Q: What does GGA-PBEsol give for PdFeOTe (space group P4/nmm) (at 3 GPa)?
A: The mean density of states in a window of roughly ±0.2 eV centred on EF is 0.789 states/eV per atom, the electron spin polarization in an energy window around EF is -39.35 % and the largest single-site spin moment (m_max) is 2.656 μB.

Task: estimate the GGA-PBEsol result for Sn2Si7C (space group R3m) (remark: without LO-TO splitting).
Answer: highest phonon wavenumber at q = 0 (without LO–TO splitting) 715 cm-1

Task: estimate the r²SCAN result for MgCdSeS (space group Cc).
Answer: electron band mass 0.21 m_e

Task: estimate the PET-OMAD-S (machine-learned potential) result for InSe (space group Pnnm).
Answer: Voigt–Reuss–Hill shear modulus 17.47 GPa, E_VRH 43.90 GPa, Poisson's ratio νH in the Hill approximation 0.257, speed of sound (longitudinal, polycrystalline) 2.913 km s⁻¹, polycrystalline shear wave velocity 1.667 km s⁻¹ and Debye temperature from elastic constants 187.1 K
Experimentally, InSe (hexagonal) has a Debye temperature of 190 K.

Task: estimate the HSE result for HfZr2Cu (space group P4/mmm) (biaxially strained by +1.6% in the (001) plane, cell otherwise fixed).
Answer: lowest q = 0 optical phonon frequency ν_opt (minus sign if imaginary) 96.15 cm-1

Q: What does GGA-PBEsol give for A15 V3Ir (remark: doubtful: the differences between the cells may be largely numerical noise or rounding; without LO-TO splitting)?
A: The highest phonon wavenumber at q = 0 (without LO–TO splitting) is 334 cm-1.

Q: What does r²SCAN+SOC give for YAuZnAl2 (space group I4mm)?
A: The volume per atom is 18.9 A^3/atom.

Q: What does GGA-PBEsol give for SrCa3Au2Sb2 (space group P-4m2)?
A: The B0 is 48 GPa.

Q: What does rVV10 give for YAg2 (space group I4/mmm)?
A: The ΔEf is -0.35 eV atom⁻¹.
Experiment gives it a formation enthalpy of -79.8 kJ/mol (high-temperature direct synthesis calorimetry).

Task: estimate the PBEsol+SOC result for Fe2Co (space group P-3m1).
Answer: calculated E_gap 0.00 eV

Task: estimate the rev-vdW-DF2 result for 2H-MoTe2 (space group P63/mmc) (ε_biax = -2% in the (0001) plane) (remark: without LO-TO splitting).
Answer: highest phonon wavenumber at q = 0 (without LO–TO splitting) 287 cm-1
As measured, unstrained MoTe2 (P63/mmc) has a highest zone-centre phonon of 290 cm⁻¹ (micro-Raman).

Q: What does HSE06+BSE give for BaHfAs2O8 (space group C2/m) (at 4 GPa)?
A: The Eb (lowest direct exciton) is 0.935 eV, the energy of the lowest optically active exciton is 5.140 eV and the n_BSE(589 nm) is 1.883.

Task: estimate the r²SCAN result for LiRuCl6 (space group R-3) (remark: not the ground state).
Answer: lowest q = 0 optical phonon frequency ν_opt (minus sign if imaginary) 88.97 cm-1

Task: estimate the r²SCAN result for CoCuAl (space group P4/nmm).
Answer: volume per atom 11.9 A^3/atom

Task: estimate the r²SCAN result for ScGaN2 (space group R3m) (constrained to the ScAlN2 lattice) (remark: without LO-TO splitting).
Answer: highest phonon wavenumber at q = 0 (without LO–TO splitting) 739 cm-1

Q: What does HSE give for Zr2N2Te (space group P63/mmc)?
A: The ΔEf is -1.58 eV atom⁻¹.

Q: What does rev-vdW-DF2 give for Sr2Au3Sn (space group R-3m)?
A: The mean density of states in a window of roughly ±0.2 eV centred on EF is 0.424 states/eV per atom.

Task: estimate the r²SCAN result for L12 Pt3Pb (space group Pm-3m).
Answer: lowest q = 0 optical phonon frequency ν_opt (minus sign if imaginary) 79.47 cm-1

Task: estimate the r²SCAN result for rock-salt BaO (ε_biax = +1% in the (001) plane).
Answer: volume per atom 21.6 A^3/atom

Task: estimate the GW (G0W0 from PBE) result for Na2HgO2 (space group I4/mmm) (-1.5% uniaxial strain along [100]).
Answer: calculated E_gap 3.35 eV

Q: What does GGA-PBEsol give for CsIBr6 (space group R-3m)?
A: The B0 is 10 GPa.

Task: estimate the r²SCAN+rVV10 result for Sc2SnSi3O11 (space group P1) (remark: doubtful).
Answer: harmonic average of the effective mass of holes over crystal directions 5.031 m_e

Task: estimate the DFT-LDA result for Zr2AuZn (space group Cmmm).
Answer: mean density of states in a window of roughly ±0.2 eV centred on EF 0.900 states/eV per atom and mean Fermi speed 4.557 10⁵ m/s

Q: What does PET-OMAD-S (machine-learned potential) give for ZrZn2Ga (space group I4/mmm)?
A: The lowest q = 0 optical phonon frequency ν_opt (minus sign if imaginary) is 18.78 cm-1.

Q: What does PBEsol+DMFT give for La2Ni2AsP (space group P-6m2)?
A: The largest local d moment surviving at long times in the paramagnet is 0.047 μB, the largest instantaneous d-shell magnetic moment is 0.999 μB and the m*/m_band is 1.138.

Task: estimate the HSE result for MgZrIrCo (space group F-43m).
Answer: B0 171 GPa

Q: What does MS-B86bl give for TiRh7 (space group Fm-3m)?
A: The mean density of states in a window of roughly ±0.2 eV centred on EF is 0.817 states/eV per atom.

Task: estimate the GGA-PBEsol result for Ba2RhTaO6 (space group Fm-3m).
Answer: ΔEf -2.59 eV atom⁻¹

Task: estimate the HSE result for NaBrF2 (space group P63/mmc) (at 8 GPa).
Answer: volume per atom 15.3 A^3/atom

Q: What does GGA-PBEsol give for NaAgC2 (space group P4/mmm)?
A: The volume per atom is 18.2 A^3/atom.

Q: What does RPA@r²SCAN give for PtHgS2 (space group P3m1) (remark: doubtful: it includes the strain energy of another functional's geometry)?
A: The ΔEf is -0.33 eV atom⁻¹.

Q: What does r²SCAN give for Ca2ZrMnO6 (space group Fm-3m) (remark: not the ground state)?
A: The ΔEf is -3.03 eV atom⁻¹.